First-principles data

Compound & Space group & System & Theory & Calculated electronic band gap [eV] & expt. \\
\hline
tetragonal LaVO₄ & - & -1% uniaxial strain parallel to [100] & TPSS & 3.14 & unstrained LaVO4 (monoclinic monazite, P21/c): band gap 3.5 eV (powder) \\
La4Ni3O8 & I4/mmm & - & WC & 0.00 & - \\
intermetallic Sr₄CuAuBi₂ & P4/mmm, No. 123 & - & DFT-PBEsol & 0.00 & - \\
Pt₃SeS₃Te₂ & P3m1, No. 156 & ordered P3m1 structure with 0% unlike-atom pairs & HSE06+D3(BJ) & 0.00 & - \\
Mg3Y4Fe2 & P2/m & - & r²SCAN+SOC & 0.00 & - \\
Sn4GeSiC2 & Pm & - & TM & 0.00 & - \\
SrPbH2O2ClBr & P3m1 & +1.6% uniaxial strain along [11-20], other dimensions held & B1WC & 4.07 & - \\
intermetallic UIr & P2₁/c, No. 14 & +3% uniaxial strain parallel to [010] & DFT-HSE06 & 0.00 & unstrained UIr (P21/c): band gap 0 eV (a metal, no gap) \\